Calculated properties

crystal & symmetry & system & functional & volume [Å³ per atom] & experimental value \\
\hline
scheelite-type KTcO4 & I41/a & - & LDA & 15 & volume = 16.99 Å³/atom (diffraction) \\
Mo₃P₅TaW & P3m1 & -1.6% isotropic strain within the (101̄0) plane & GGA-PBEsol & 14 & - \\
Cu & Fm-3m & - & GGA-PBEsol & 11 & volume = 11.83 Å³/atom (diffraction) \\
TlSe-type InTe & - & - & PET-OMAD-S (machine-learned potential) & 31 & InTe (Fm-3m): volume = 29.22 Å³/atom (diffraction) \\
HfN₇V₂Zr₄ & Cm & -1% isotropic strain within the (001) plane & GGA-PBEsol & 11 & - \\
Ge₂HfO₈Si & C222 & - & GGA-PBE & 11 & - \\
O₆Pb₂SnZr & P4/mmm & - & r²SCAN & 14 & - \\
Cd₂SSe & P3m1 & - & GGA-PBEsol & 26 & - \\